PET-MAD-S 1.6 (machine-learned potential) gives BiScO3 (R3c) (-0.5% biaxial strain in the (0001) plane) a volume of 14 A^3/atom. Experimentally, unstrained BiScO3 (C2) has a volume of 13.73 Å³/atom (diffraction).
DFT (LDA) predicts that Sr₂NbWO₆ (P4/m, #83) (P = 8 GPa) has an electronic density of states near the Fermi level (within about 0.2 eV) of 0.230 states/eV per atom.
PW91 predicts that Cd₅HgS₅Se (P3m1, #156) (P = 0.5 GPa) has a calculated energy gap of 0.4 eV.
DFT-PBEsol gives Zn₂CdHgTe₄ (Cm, #8) a volume of 31 A^3/atom.
PBE+D3(BJ) predicts that ordered Hg₀.₅Zn₀.₅S (P3m1, #156) ((101̄0) biaxial strain, ε = -0.5%) (remark: without LO-TO splitting) has an ω_max(Γ) of 333 cm^-1.
DFT (r2SCAN) predicts that BaSrHf₂O₆ (P4/mmm, #123) ((001) biaxial strain, ε = -1.5%) has an out-of-plane strain normal to (001) of 0.744 %.
DFT (r2SCAN) gives NbGeSiO₆ (P2, #3) a crystal density of 3.122 g/cm³, a mean NN distance of 1.687 angstrom, a unit-cell edge length a of 4.814 angstrom, a lattice constant b of 6.394 angstrom, a cell length c of 5.494 angstrom and a β (conventional cell) of 114.4 deg.
PET-OMat-S (machine-learned potential) gives ZnRuP₂ (R3m, #160) a volume of 19 A^3/atom.
PET-OMat-S+D3(BJ) (machine-learned potential) gives Zr₂GeSiO₈ (I4̄, #82) (+2% equibiaxial strain in (100), other strain components zero) a strain energy Es of 11.80 meV per atom and a ⟨σ∥⟩ (tension positive) of 8.755 GPa.
PET-OMAD-S (machine-learned potential) predicts that NbC (P6̄m2, #187) has a volume of 11 A^3/atom. Experimentally, NbC (Fm-3m) has a volume of 11.16 Å³/atom (diffraction).
DFT-PBE gives ordered In₂S₂.₅Se₀.₅ (C2, #5) ((010) biaxial strain, ε = +2.4%) a strain energy Es of 6.470 meV per atom and a ⟨σ∥⟩ (tension positive) of 1.968 GPa.
PET-OMAD-S (machine-learned potential) gives HfTiZr₂O₈ (Immm, #71) (lattice fixed to that of HfTiGe₂O₈) a lowest Γ-point phonon frequency excluding acoustic modes (imaginary reported as negative) of -185.0 cm^-1.
HSEsol gives RbFeCl3 (P63/mmc) (-2% biaxial strain in the (0001) plane) a calculated energy gap of 2.9 eV.
DFT-PBEsol predicts that Cd₃Se₃O₁₀ (P2₁, #4) has a unit-cell edge length a of 8.392 angstrom, a lattice constant b of 5.375 angstrom, a cell length c of 10.74 angstrom, a crystal density of 5.314 g/cm³, a mean NN distance of 1.800 angstrom and a β (conventional cell) of 108.7 deg. Experimentally, it has a = 8.303, b = 5.338, c = 10.848 Å (diffraction, on the paper's own axes).
r2SCAN+D3(BJ) gives 1T'-MoTe₂ (uniaxial [010] strain of -1%) a calculated energy gap of 0.0 eV. As measured, MoTe2 (1T', P21/m) has an optical gap of 0.06 eV (monolayer, mechanically exfoliated, approximate, FTIR absorption).
DFT (r2SCAN) predicts that ordered Pt₂Ge₁.₅Si₁.₅ (P6̄m2, #187) has a volume of 17 A^3/atom.
DFT (LDA) gives NaCl-type CuO an electronic density of states near the Fermi level (within about 0.4 eV) of 0.754 states/eV per atom and a highest Γ-point phonon frequency of the simulation cell of 426.2 cm^-1.
DFT-PBEsol predicts that ZnPb₃ (P6₃/mmc, #194) (remark: doubtful: it includes the strain energy of another functional's geometry) has an energy relative to the Fm3̄m phase of -3.12 meV per atom.
DFT (r2SCAN) predicts that InGa2Al2As5 (Cm) has a volume of 24 A^3/atom.
GW (G0W0@PBE) predicts that rock salt NaBr (Fm3̄m, #225) has a calculated lowest direct bandgap of 6.746 eV. In the lab, it shows an optical gap of 6.7 eV (lowest absorption peak).
DFT-PBE gives a free-standing 2D crystal of VSe₂ (both in-plane lattice constants changed by +2%) a maximum site-projected spin moment of 1.029 μB, a strain energy Es of 8.343 meV per atom and a mean in-plane 2D stress (positive = tensile) of 2.045 N/m.
DFT (r2SCAN) predicts that WMo₂Si₆ (C222, #21) ((010) biaxial strain, ε = +1%) has a unit-cell edge length a of 4.631 angstrom, a lattice constant b of 7.905 angstrom, a cell length c of 6.654 angstrom, a crystal density of 7.420 g/cm³, a mean NN distance of 2.575 angstrom and a shortest Si–neighbor distance in the first coordination shell of 2.564 angstrom.
DFT (r2SCAN) predicts that VNbSiN (R3m, #160) has a unit-cell edge length a of 2.989 angstrom, a cell length c of 19.46 angstrom, a crystal density of 6.153 g/cm³, a mean NN distance of 2.196 angstrom, a shortest V–neighbor distance in the first coordination shell of 1.972 angstrom and a maximum distance from V to its first-shell neighbors of 1.972 angstrom.
DFT-PBEsol predicts that ZrTiNb₂N₄ (R3m, #160) ((0001) biaxial strain, ε = +1%) has a volume of 11 A^3/atom.